revPBE gives C15 CaAl2 (space group Fd-3m) a cell volume per atom of 22 Å^3/atom. Experiment gives it a volume of 21.49 Å³/atom (diffraction).
HSE06 hybrid DFT gives monoclinic molybdenum sesquisulfide (space group P21/m, no. 11) a cell volume per atom of 16 Å^3/atom. Measurements on Mo2S3 (P21/m) find a volume of 16.48 Å³/atom (diffraction).
DFT-LDA gives hcp holmium a cell volume per atom of 28 Å^3/atom. Experimentally, it has a volume of 31.12 Å³/atom (diffraction).
vdW-DF2 gives inverse spinel nickel ferrite (space group Imma, no. 74) a cell volume per atom of 11 Å^3/atom.